First-principles data

Experiment gives TiAl (phase not stated) a band gap of 0 eV (metallic, no gap). optB88-vdW predicts that L10 titanium monoaluminide has a computed E_gap of 0.00 eV.
B3LYP+D4 gives CdZnO2 [P3m1] (on the lattice of MgZnO2) a computed E_gap of 1.93 eV.
GGA-PBEsol gives CoAg [P3m1] (ferromagnetic configuration) a magnetic moment of 0.82 Bohr magnetons per atom.
GGA-PBE predicts that In2GaPSb2 [P3m1] (in the unit cell of In2GaAsSb2) has a compression modulus of 37 GPa.
PBE+D3(BJ) predicts that Nb2WMoS8 [P3m1] (+2% biaxial strain parallel to (0001)) (remark: doubtful) has a DOS within ~0.4 eV of EF of 0.358 states/eV per atom.
Stillinger-Weber (force field) predicts that a two-dimensional crystal of WMoSeS2Te (uniaxial strain of -0.8% parallel to the shortest primitive vector) has an energy relative to the unstrained structure of 0.593 meV atom⁻¹ and a uniaxial membrane stress (negative in compression) of -0.764 N/m.
Measurements on unstrained MoP (P-6m2) find a highest zone-centre phonon of 409 cm⁻¹ (single crystal, Raman at room temperature). CHGNet 0.3.0 (machine-learned potential) predicts that hexagonal molybdenum monophosphide (under +3.38% shear between [1-100] and [11-20]) (remark: without LO-TO splitting) has a highest phonon wavenumber at q = 0 (without LO–TO splitting) of 270 cm^-1.
GGA-PBE predicts that ZrNbCN [P4mm] (33% unlike-species pairs, P4mm ordering) has an atomic volume of 11.8 Å³ per atom.
r2SCAN+rVV10 gives Sc4InBAs6 [P3m1] an atomic volume of 24.3 Å³ per atom.
In the lab, Si3N4 (beta, P63/m) shows a highest zone-centre phonon of 1045 cm⁻¹ (ceramic, 300 K, micro-Raman). GGA-PBEsol gives willemite-II trisilicon tetranitride (remark: without LO-TO splitting) a highest phonon wavenumber at q = 0 (without LO–TO splitting) of 922 cm^-1.
As measured, Mo (Im-3m) has a shear modulus of 126 GPa (bcc), a Young's modulus of 329 GPa (wire), a C11 of 460 GPa (single crystal, 293 K, ultrasonic) and a C12 of 176 GPa (bcc). PW91 gives body-centered cubic molybdenum a DOS within ~0.2 eV of EF of 0.646 states/eV per atom, a mean Fermi velocity ⟨vF⟩ of 7.716 10⁵ m/s, an arithmetic mean of the Voigt and Reuss shear moduli of 113.9 GPa, a Young's modulus E in the Hill approximation of 298.0 GPa, a C11 of 455.9 GPa and a C12 of 161.4 GPa.
GGA-PBE predicts that ScNbVMo [Pm] has an E_f of 0.15 eV/atom.
PET-OMat-S (machine-learned potential) gives CuNiTe2 [R-3m] a C44 of 37.76 GPa, a Poisson's ratio (Hill) of 0.356, an aggregate compressional wave velocity VP of 3.749 km/s, a vt (polycrystal) of 1.771 km/s and a Debye characteristic temperature from elastic data of 220.1 K.
Tersoff (force field) gives 4H-carborundum (+0.5% biaxial strain parallel to (0001)) an energy relative to the unstrained structure of 0.948 meV atom⁻¹ and an average in-plane stress (σxx + σyy)/2 (tensile > 0) of 2.910 GPa.
GGA-PBEsol predicts that a two-dimensional crystal of NbSnS4 (in-plane uniaxial ε = +1.5%, ⊥ shortest lattice translation, other dimensions kept constant) has a DOS within ~0.2 eV of EF of 0.455 states/eV per atom, an energy relative to the unstrained structure of 1.755 meV atom⁻¹ and a uniaxial membrane stress (negative in compression) of 1.057 N/m.
Measurements on unstrained SrCO3 (Pnma) find a volume of 12.95 Å³/atom (diffraction). SevenNet-l3i5+D3(BJ) (machine-learned potential) predicts that calcite-type SrCO3 [R-3c] (+3% uniaxial strain along [1-100]) has an atomic volume of 14.6 Å³ per atom.